Simulation summary

PBE run on orthorhombic FeSiZr (Pnma) finished: theoretical energy band gap = 0.00 eV
HSE06 run on rhombohedral Cl₃F₃RbV (R3m) finished: theoretical energy band gap = 2.49 eV
G0W0 with spin-orbit coupling run on tetragonal Cl₃Cs (I4/mcm) finished: theoretical energy band gap = 5.29 eV
HSE06 run on Rb2BaHgSb2 (Pmc21) finished: theoretical energy band gap = 0.19 eV
HSE06 run on monoclinic mercuric molybdate (C2/c) finished: theoretical energy band gap = 3.52 eV
an optimally tuned hybrid with spin-orbit coupling run on trigonal Mg₃Si₂Te₆ (P3̄1c) finished: theoretical energy band gap = 2.20 eV
PBE run on rhombohedral Al₂C₄Zr₃ (R3̄m) finished: theoretical energy band gap = 0.00 eV
HSE06 run on tetragonal F₄O₄Sr₃W (I4̄2m) finished: theoretical energy band gap = 6.91 eV
HSE06 run on rhombohedral antimony(III) bromide (R3c) finished: theoretical energy band gap = 2.97 eV
HSE06 run on cubic Al₆O₁₃Sr₄ (I4̄3m) finished: theoretical energy band gap = 4.93 eV
r2SCAN run on tetragonal GeLaPt (I4₁md) finished: theoretical energy band gap = 0.00 eV [experiment: band gap = 0 eV (a metal, no gap)]
HSE06 run on cubic AuBiS₂ (Fd3̄m) finished: theoretical energy band gap = 0.31 eV
r2SCAN run on BiSn2Te2 (R3m) finished: theoretical energy band gap = 0.00 eV
HSE06 run on monoclinic AsP₄Sc (P2₁/m) finished: theoretical energy band gap = 0.81 eV
HSE06 run on monoclinic C₄N₄PbPt (P2/c) finished: theoretical energy band gap = 2.42 eV
HSE06 run on monoclinic ordered Hg₀.₅Cd₀.₅S (C2/c) finished: theoretical energy band gap = 2.28 eV